Simulation summary

1. CuCoF4 (Cmmm), (1,1) superlattice: LDA (remark: doubtful: it includes the strain energy of another functional's geometry) formation enthalpy -1.7 eV atom⁻¹
2. Li2Cd2Ag (P4/n), 2 + 2 superlattice: PET-MAD-S 1.6 (machine-learned potential) V/N 18 Å^3/atom
3. ZnAuPt2Sr2Ba2 (P3m1), (4,4) superlattice: r²SCAN formation enthalpy -0.6 eV atom⁻¹
4. PbSeS (P2/m), (1,1) superlattice: rSCAN energy at which optical absorption first reaches 10 per micrometre 1.179 eV, reflectivity R(λ = 589 nm) 31.18 %, optical constant n at 589 nm 3.362, imaginary refractive index (589 nm) 0.717, optical constant n at 193 nm 1.539, imaginary refractive index (193 nm) 1.721
5. Ca6S5 (C2/m): r²SCAN formation enthalpy -2.2 eV atom⁻¹
6. SiGeS4 (Pc), (2,2) superlattice: PBEsol (remark: doubtful) reciprocal of the direction-averaged inverse hole effective mass 0.681 m₀
7. Cr4Ga (I4/m): r²SCAN density of states within about 0.4 eV of the Fermi energy 0.633 states/eV per atom
8. hexagonal Y2O3 (P-3m1): HSE06 shear modulus (VRH average) 49.73 GPa, VRH-averaged elastic modulus E 134.5 GPa, second-order elastic constant C11 264.2 GPa, second-order elastic constant C12 149.3 GPa, second-order elastic constant C13 99.16 GPa, second-order elastic constant C33 185.2 GPa [measured: Y2O3 (Ia-3): shear modulus 66.3 GPa (single crystal, 295 K, Brillouin spectroscopy), Young's modulus 169 GPa]
9. SnZn2GeAs4 (I-4), (1,1) superlattice: SCAN (remark: doubtful: the gap is so narrow that the bands may be inverted) CBM effective mass 0.02 m₀
10. Ir2SrBa (Pmc2_1): mBEEF density of states within about 0.4 eV of the Fermi energy 0.533 states/eV per atom
11. Al2GaInSb2As2 (P222), (2,2) superlattice: r²SCAN density of states within about 0.4 eV of the Fermi energy 0.349 states/eV per atom
12. Ru2Mn2ScLuSi4 (C222): MACE-MPA-0 (machine-learned potential) formation enthalpy -0.7 eV atom⁻¹